Simulation summary

| Compound | Symmetry | Functional | Atomic volume [A^3/atom] | experimental value |
|---|---|---|---|---|
| Ruddlesden-Popper TiSr₂O₄ | - | r²SCAN | 13.6 | volume 13.58 Å³/atom (diffraction) |
| CrB-type YSi | Cmcm | revPBE | 22.0 | - |
| FeGe2 | I4/mcm | LDA | 13.3 | - |
| cubic SnBaO₃ | Pm3̄m | LDA | 13.6 | volume 13.87 Å³/atom (diffraction) |
| yellow-phase PbCsI₃ | - | LDA | 41.0 | volume 47.46 Å³/atom (295 K, diffraction) |
| InYBa₂Te₅ | Cmc2₁ | HSE06+D3 | 34.2 | volume 35.49 Å³/atom (153 K, diffraction) |
| face-centered cubic Pb | - | MS2 | 29.7 | volume 30.33 Å³/atom (diffraction) |
| Zn₂MoO₇Se | P2₁ | HSE | 14.5 | volume 13.87 Å³/atom (293 K, diffraction) |
| Ni3Sn-type LaAl3 | P63/mmc | revPBE | 22.8 | - |
| hcp Re | P63/mmc | HSE | 14.5 | volume 14.71 Å³/atom (diffraction) |
| NaCl-type LaN | - | SCAN | 18.6 | volume 18.30 Å³/atom (diffraction) |
| SnBaS₂ | P2₁/c | LAK | 31.1 | volume 28.57 Å³/atom (diffraction) |